Computed values

CuFePd₂ [I4/mmm, tetragonal] (parallel (FM) spin order) was studied in WC, where its largest atomic spin magnetic moment equals 3.158 μ_B.

vanadium monotelluride [Cmcm, orthorhombic] (+2.4% uniaxial deformation along [100], cell otherwise fixed) was studied in DFT-PBEsol, where its largest atomic spin magnetic moment equals 1.920 μ_B, its strain energy per atom equals 5.556 meV/atom and its tension-positive uniaxial stress equals 3.545 GPa.

F₈InLi₂Ni [Cmmm, orthorhombic] (under 9 GPa pressure) was studied in DFT-r2SCAN, where its largest atomic spin magnetic moment equals 0.887 μ_B.

Within DFT-PBEsol, CoHf₂N₂ [I4/mmm, tetragonal] (remark: doubtful) is found to have a largest atomic spin magnetic moment of 0.226 μ_B.

O₃RuV [R-3, rhombohedral] was studied in DFT-HSE06 (remark: doubtful), where its largest atomic spin magnetic moment equals 1.810 μ_B.

NiTiO3 [R32] (R32 order with 12% unlike pairs) was studied in DFT-r2SCAN, where its largest atomic spin magnetic moment equals 1.641 μ_B and its energy difference ΔE with respect to the R32 arrangement having 88% dissimilar-atom pairs equals 81.82 meV/atom. As measured, NiTiO3 (trigonal, R-3) has an ordered moment of 2.2 μB (for Ni, 4.2 K).

Within DFT-HSE06, Co₂O₅Y₂ [P4₂/m, tetragonal] is found to have a largest atomic spin magnetic moment of 1.010 μ_B.

Within DFT-HSE06, CuMnO₃SeSr₂ [P4/nmm, tetragonal] is found to have a largest atomic spin magnetic moment of 3.707 μ_B. Experimentally, it has an ordered moment of 3.76 μB (for Mn, neutron powder diffraction).

cesium hexafluoroosmate(V) [R-3m, rhombohedral] (-0.5% strain applied along the [1-100] axis) was studied in rVV10, where its largest atomic spin magnetic moment equals 2.191 μ_B.

Mn5Pt [Cmmm] (+3.38% shear strain between [001] and [100]) was studied in DFT-PBEsol (remark: doubtful: the result may have an error that comes from the set-up or the analysis), where its largest atomic spin magnetic moment equals 2.517 μ_B.

Within DFT-PBEsol, EuNiSn₃ [I4mm, tetragonal] is found to have a largest atomic spin magnetic moment of 6.565 μ_B.

CoCsO₄Ti [Cm, monoclinic] was studied in PBE+U, where its largest atomic spin magnetic moment equals 2.930 μ_B.

SrCuCrS3 [Cmcm] (spins up-up-down) was studied in PBEsol+U, where its largest atomic spin magnetic moment equals 2.975 μ_B and its energy relative to the ferromagnetically initialized state equals 22.96 meV per Cr atom.

Within rVV10, F₂I₂Os [Cmmm, orthorhombic] (remark: doubtful: the result may have an error that comes from the set-up or the analysis) is found to have a largest atomic spin magnetic moment of 0.956 μ_B.

Within PBEsol+SOC, ε-triiron nitride (↑↓↑↓ spin order) is found to have a largest atomic spin magnetic moment of 1.505 μ_B, a maximum absolute site-resolved orbital moment m_orb of 0.036 μ_B and a ΔE vs. the FM-start solution of 142.6 meV per Fe atom. When Fe3N (P6322) is measured, the ordered moment is 2 μB (powder, for Fe, SQUID magnetometry).

Within PBEsol+SOC, C₄H₁₂F₂CuN₂₀ [P4nc, tetragonal] is found to have a largest atomic spin magnetic moment of 0.614 μ_B and a maximum absolute site-resolved orbital moment m_orb of 0.090 μ_B.